DFT results

Compound  Space group  Case  Functional  Result  observed
triclinic CsC8Te  P-1, no. 2  -  r2SCAN+rVV10  volume per atom 17.4 Å³ per atom  -
orthorhombic CoPtP  Pnma, no. 62  (0 1 2) surface, spin polarisation off  DFT (r2SCAN)  work function 4.98 eV  -
fcc cadmium metal  -  -  DFT (r2SCAN)  volume per atom 21.7 Å³ per atom  Cd (P63/mmc): volume = 21.59 Å³/atom (diffraction)
hexagonal LiSr2SiCl  P6_3/mmc, no. 194  -  hybrid DFT (HSE06)  theoretical E_gap 0.72 eV  -
SrNiO3  P63cm  -  r2SCAN+U  volume per atom 12.0 Å³ per atom  -
orthorhombic ScWOs  Imma, no. 74  -  DFT (r2SCAN)  volume per atom 17.4 Å³ per atom  -
orthorhombic AgCdVO4  Pnma, no. 62  -  DFT (r2SCAN)  magnetic moment 0.00 μB/atom  -
hexagonal Al4SbAs3  P6_3mc, no. 186  -  r2SCAN+rVV10  magnetic moment 0.00 μB/atom  -
cubic Cs2BaCaH6  Fm-3m, no. 225  -  an estimate of Ce³⁺'s light (PBEsol ΔSCF and a learned potential's force constants, scaled to measurement)  est. Ce(III) 5d-to-4f transition energy in emission 1.55 eV  -
cubic dicalcium germanate  Fd-3m, no. 227  -  hybrid DFT (HSE06)  theoretical E_gap 4.16 eV  -
CaPd4Al  Cmmm  (201) surface  DFT (r2SCAN)  work function 4.15 eV  -
MgInAlS4  Pnma  -  r2SCAN+rVV10  magnetic moment 0.00 μB/atom  -